Calculated properties

Ruddlesden-Popper SrHo2Al2O7 was studied in DFT-r2SCAN, where its K_0 equals 194 GPa.

Within r²SCAN+rVV10, NaCdBi (space group Pnma) is found to have a K_0 of 32 GPa.

Ba2CuIrO6 (space group I4/m) was studied in DFT-r2SCAN, where its K_0 equals 123 GPa.

Within r²SCAN+rVV10, Sb2O(SO4)2 (space group P41212) is found to have a K_0 of 31 GPa.

As2Te2S (space group R-3m) was studied in DFT-r2SCAN, where its K_0 equals 26 GPa.

Within r²SCAN+rVV10, Y2ReAl3 (space group P63/mmc) is found to have a K_0 of 109 GPa.

Fe2Al3 (space group I4/mmm) was studied in DFT-r2SCAN, where its K_0 equals 123 GPa.

NaBaRhH6 (space group F-43m) was studied in DFT-r2SCAN, where its K_0 equals 35 GPa.

Within r²SCAN+rVV10, Y2InSn3 (space group Amm2) is found to have a K_0 of 65 GPa.

When Cu5Zn8 (I-43m) is measured, the bulk modulus is 121 GPa (synchrotron powder XRD in a diamond anvil cell to 50 GPa). gamma-Cu5Zn8 was studied in DFT-r2SCAN, where its K_0 equals 126 GPa.

W2N (space group P63/mmc) was studied in DFT-PBEsol, where its K_0 equals 377 GPa.

Ta4FeGe (space group P4/mcc) was studied in DFT-r2SCAN, where its K_0 equals 213 GPa.

Within r²SCAN+rVV10, Ca8Bi5As (space group I-4) is found to have a K_0 of 40 GPa.

Within DFT-r2SCAN, Na5AgO4 (space group C2/m) is found to have a K_0 of 57 GPa.

Within DFT-r2SCAN, ScTiSn (space group I4/mmm) is found to have a K_0 of 85 GPa.

Within DFT-r2SCAN, CuSbTe (space group Pnma) is found to have a K_0 of 52 GPa.

Within r²SCAN+D4, HfTe5 (space group Cmcm) is found to have a K_0 of 23 GPa.

Within r²SCAN+rVV10, Cd5SeS4 (space group R3m) is found to have a K_0 of 61 GPa.

Within DFT-r2SCAN, Ba2InSbO6 (space group Fm-3m) is found to have a K_0 of 149 GPa.

Within DFT-r2SCAN, TaNb2C2 (space group Immm) is found to have a K_0 of 245 GPa.

Gd2SBr2 (space group R-3m) was studied in r²SCAN+rVV10, where its K_0 equals 33 GPa.

Within DFT-r2SCAN, As4Se4 (space group P21/c) is found to have a K_0 of 8 GPa.

Within r²SCAN+U, monoclinic MnV2O6 is found to have a K_0 of 81 GPa.

AgC6F5 (space group Cmcm) was studied in r²SCAN+rVV10, where its K_0 equals 20 GPa.

Li3Pd (space group Fm-3m) was studied in DFT-r2SCAN, where its K_0 equals 38 GPa.

Within r²SCAN+rVV10, C6H4O4N2 (space group P21/c) is found to have a K_0 of 16 GPa.

Within r²SCAN+U, Sr3Fe2O7 (space group I4/mmm) is found to have a K_0 of 139 GPa.

Within DFT-r2SCAN, AlB2-type USi2 is found to have a K_0 of 104 GPa.

Within DFT-PBEsol, LiCu2Sn (space group P63/mmc) is found to have a K_0 of 88 GPa.

Within DFT-r2SCAN, Ti8ON4 (space group P-4m2) is found to have a K_0 of 213 GPa.

Within r²SCAN+rVV10, BaLu2Te4 (space group Pnma) is found to have a K_0 of 46 GPa.

TlGeI3 (space group Pnma) was studied in r²SCAN+rVV10, where its K_0 equals 22 GPa.